When Si0.5Ge0.5 (diamond-type random alloy, Fd-3m) is measured, the highest zone-centre phonon is 490 cm⁻¹ (film, 300 K, Raman scattering). SiGe (space group P3m1) (+1.5% equibiaxial strain in (0001), other strain components zero) was studied in GFN1-xTB (tight binding) (remark: without LO-TO splitting), where its top optical phonon equals 369 cm⁻¹.

In2ScAlN4 (space group Pm) (on the lattice of In2GaAlN4) was studied in PBEsol, where its lowest optical phonon at the zone centre (negative if imaginary) equals 86.90 cm⁻¹.

NiSc (space group Pm-3m) (+1.5% biaxial strain in the (001) plane) was studied in LDA (remark: doubtful: the k-mesh, or the interpolation on it, may be too coarse), where its density of states within about 0.2 eV of the Fermi level equals 0.635 states/eV per atom.

Cs2Ge2Br3I3 (space group Cm) was studied in GW (G0W0@PBEsol), where its computed smallest direct gap equals 0.934 eV.

Within Stillinger-Weber (force field), HgZnTe2 (space group R3m) is found to have a volume of 30.9 Å³ per atom.

LaBiFe2O6 (space group R3) ((0001) plane strained biaxially by -0.8%) was studied in HSE06, where its largest spin moment on one atom equals 4.035 μB.

SnGeO4 (space group Cmmm) ((001) plane strained biaxially by +1%) was studied in PBE, where its lowest optical phonon at the zone centre (negative if imaginary) equals 124.5 cm⁻¹.

Ta2ZnSn (space group Pmmm) (+1.6% biaxial strain in the (001) plane) was studied in PET-OMAD-S (machine-learned potential), where its volume equals 17.7 Å³ per atom.

MgCdHf2O6 (space group Pmn21) was studied in HSE06@PBE, where its computed smallest direct gap equals 4.836 eV.

Pt2In3Ga (space group P-4m2) (under 1.5 GPa pressure) was studied in PET-OMAD-S (machine-learned potential), where its volume equals 20.3 Å³ per atom.

PdZr3Ni2Si3 (space group P3m1) was studied in SevenNet-0 (machine-learned potential), where its shear modulus (Hill average) equals 20.56 GPa, its Young's modulus (Hill average) equals 58.73 GPa, its elastic constant C11 equals 165.9 GPa, its elastic constant C12 equals 130.1 GPa, its elastic constant C13 equals 127.2 GPa and its elastic constant C33 equals 138.0 GPa.

Within PBEsol, MnS2 (space group Pnma) (+1.6% equibiaxial strain in (001), other strain components zero) is found to have a net moment of 0.00 μB per atom.

Y6MoO12 (space group R-3) was studied in r2SCAN (remark: doubtful: it includes the strain energy of another functional's geometry), where its energy of formation equals -3.62 eV per atom.

InGaAlAs3 (space group Cm) ([001] axis strained uniaxially by -1%) was studied in SevenNet-l3i5 (machine-learned potential), where its energy relative to the unstrained cell equals 0.421 meV/atom and its uniaxial stress, positive in tension equals -0.521 GPa.

Ba2ZrTiO6 (space group Pmm2) (-1.5% biaxial strain in the (001) plane) was studied in MACE-MPA-0 (machine-learned potential), where its energy relative to the unstrained cell equals 6.172 meV/atom and its mean in-plane stress, positive in tension equals -4.575 GPa.

Within GLLB-SC, HfZr3O8 (space group P1) is found to have a computed band gap of 6.67 eV.

Hf2ZrTiO8 (space group P-4m2) was studied in PET-OMAD-S (machine-learned potential), where its volume equals 13.3 Å³ per atom.

In the lab, NaYF4 (β, fluorite structure, Fm-3m) at ambient pressure shows a density of 3.87 g/cm³ (298 K). NaYF4 (space group R-3m) (under 5 GPa pressure) was studied in LDA, where its lattice constant a equals 3.783 Å, its lattice constant c equals 17.47 Å, its density equals 4.322 g/cm³, its mean distance to the nearest neighbour equals 2.189 Å, its shortest distance from F to its first shell of neighbours equals 2.099 Å and its longest distance from F to its first shell of neighbours equals 2.675 Å.

Within PET-MAD-S 1.6 (machine-learned potential), LaScS3 (space group Pnma) ((010) plane strained biaxially by -2.25%) is found to have an energy relative to the unstrained cell of 10.30 meV/atom and a mean in-plane stress, positive in tension of -3.258 GPa.

Within rev-vdW-DF2, Al2Ru (space group I4/mcm) (under 9 GPa pressure) is found to have a density of states within about 0.2 eV of the Fermi level of 0.374 states/eV per atom.

Within rev-vdW-DF2, TiMoS2Te2 (space group P-6m2) ((0001) plane strained biaxially by +1%) is found to have a strain normal to the (0001) plane of -0.807 %.

As measured, unstrained RuSi (P213) has a band gap of 0.26 eV (electrical transport). FeSi-type RuSi (space group P213) (+1.5% biaxial strain in the (001) plane, other dimensions held) was studied in PBE0 (remark: doubtful: the step to a band edge, which was taken from another method's bands, may not hold here), where its computed smallest direct gap equals 1.406 eV.

Within PET-MAD-S 1.6 (machine-learned potential), GaBPAs (space group R3m) is found to have an energy of formation of -0.07 eV per atom.

cuprite Cu2O (+1.5% [001] uniaxial strain, lateral dimensions fixed) was studied in MACE-MPA-0+D3(BJ) (machine-learned potential), where its lowest optical phonon at the zone centre (negative if imaginary) equals 52.28 cm⁻¹.